Calculated properties

When tetragonal LaAuCuGa₂ (space group P4/nmm) is calculated with MS-B86bl, the near-Fermi-level density of states (DOS, window half-width ≈ 0.4 eV) is 0.519 states/eV per atom.
We ran hybrid DFT (HSE06) on orthorhombic YNi₂In (space group Pmma) and found that its near-Fermi-level density of states (DOS, window half-width ≈ 0.4 eV) is 0.460 states/eV per atom.
When tetragonal Fe₄Ni₂AlGa (space group P-4m2) (1/1 SL) is calculated with DFT (LDA), the near-Fermi-level density of states (DOS, window half-width ≈ 0.4 eV) is 0.778 states/eV per atom, the spin polarisation of the electronic states near the Fermi level is -32.50 % and the maximum local spin moment is 2.572 μ_B.
We ran r2SCAN+rVV10 on orthorhombic Hf₂Zr₂FeCoNi₂ (space group Amm2) (2/2 SL) and found that its near-Fermi-level density of states (DOS, window half-width ≈ 0.4 eV) is 0.790 states/eV per atom.
When orthorhombic Ti₆GeSb (space group Amm2) (1/1 SL) is calculated with hybrid DFT (HSE06), the near-Fermi-level density of states (DOS, window half-width ≈ 0.4 eV) is 0.619 states/eV per atom.
When orthorhombic La₂Co₂NiPt (space group Pmma) (1/1 SL) is calculated with DFT (PBEsol), the near-Fermi-level density of states (DOS, window half-width ≈ 0.4 eV) is 0.862 states/eV per atom, the spin polarisation of the electronic states near the Fermi level is -18.04 % and the maximum local spin moment is 0.618 μ_B.
We ran hybrid DFT (HSE06) on cubic AuZn₂ (space group Fm-3m) and found that its near-Fermi-level density of states (DOS, window half-width ≈ 0.4 eV) is 0.314 states/eV per atom.
When tetragonal Y₂FeAu (space group P4/mmm) is calculated with LDA (VWN), the near-Fermi-level density of states (DOS, window half-width ≈ 0.4 eV) is 0.859 states/eV per atom.
When Ta4WRu3 (space group P4/mmm) is calculated with DFT (LDA), the near-Fermi-level density of states (DOS, window half-width ≈ 0.4 eV) is 0.898 states/eV per atom.
We ran DFT (PBEsol) on monoclinic ZrSnS₂TeSe (space group Pc) (2/2 SL) and found that its near-Fermi-level density of states (DOS, window half-width ≈ 0.4 eV) is 0.247 states/eV per atom.
We ran DFT (PBEsol) on A15 V₃Ir and found that its near-Fermi-level density of states (DOS, window half-width ≈ 0.4 eV) is 0.814 states/eV per atom.
When orthorhombic Ni₂ZnHgGa₂ (space group Pmmm) (1/1 SL) is calculated with DFT (PBEsol) (remark: doubtful: the average over energy may be far from the value at the Fermi level itself, and can even change the other way), the near-Fermi-level density of states (DOS, window half-width ≈ 0.4 eV) is 0.409 states/eV per atom.
When Nb2SeS (space group Pmm2) (4 + 4 superlattice) is calculated with TPSS, the near-Fermi-level density of states (DOS, window half-width ≈ 0.4 eV) is 0.678 states/eV per atom.
We ran DFT (LDA) on L10 NiPt and found that its near-Fermi-level density of states (DOS, window half-width ≈ 0.4 eV) is 1.726 states/eV per atom, its spin polarisation of the electronic states near the Fermi level is -16.76 % and its maximum local spin moment is 0.404 μ_B. Experiment gives Ni0.5Pt0.5 (alloy, Fm-3m) an ordered moment of 0.28 μB (for Ni, magnetic diffuse neutron scattering).
We ran hybrid DFT (HSE06) on monoclinic Fe₃CuBi₄Te₄ (space group Pm) (remark: not the ground state) and found that its near-Fermi-level density of states (DOS, window half-width ≈ 0.4 eV) is 0.166 states/eV per atom, its spin polarisation of the electronic states near the Fermi level is -51.90 % and its maximum local spin moment is 3.251 μ_B.
When tetragonal americium(III) oxychloride (AmOCl) (space group P4/nmm) is calculated with TM (remark: doubtful), the near-Fermi-level density of states (DOS, window half-width ≈ 0.4 eV) is 1.308 states/eV per atom and the spin polarisation of the electronic states near the Fermi level is 100 %.
When hexagonal Cr₂Co₂SiGe (space group P-6m2) (1/1 SL) is calculated with DFT (PBEsol), the near-Fermi-level density of states (DOS, window half-width ≈ 0.4 eV) is 1.085 states/eV per atom, the spin polarisation of the electronic states near the Fermi level is 25.89 % and the maximum local spin moment is 1.510 μ_B.
We ran DFT (LDA) on trigonal Ga₂AlBP₃Sb (space group P3m1) (1/1 SL) and found that its near-Fermi-level density of states (DOS, window half-width ≈ 0.4 eV) is 0.157 states/eV per atom.
We ran DFT (PBEsol) on orthorhombic V₄Mo₂MnFe (space group Pmm2) and found that its near-Fermi-level density of states (DOS, window half-width ≈ 0.4 eV) is 0.742 states/eV per atom.
We ran SCAN on CrB-type nickel monoboride and found that its near-Fermi-level density of states (DOS, window half-width ≈ 0.4 eV) is 0.292 states/eV per atom.
We ran AM05 on cubic WRe₄Al (space group F-43m) and found that its near-Fermi-level density of states (DOS, window half-width ≈ 0.4 eV) is 0.814 states/eV per atom.
We ran OFR2 on Ta2Rh2Cu2Ni3Pt3 (space group R3m) (1 + 1 superlattice) and found that its near-Fermi-level density of states (DOS, window half-width ≈ 0.4 eV) is 1.011 states/eV per atom.
When FeCoGaGe (space group P4/nmm) (1 + 1 superlattice) is calculated with DFT (PBEsol), the near-Fermi-level density of states (DOS, window half-width ≈ 0.4 eV) is 0.594 states/eV per atom.
When tetragonal Al₆BiSbTe₄ (space group P4/mmm) (1/1 SL) is calculated with BEEF-vdW, the near-Fermi-level density of states (DOS, window half-width ≈ 0.4 eV) is 0.355 states/eV per atom.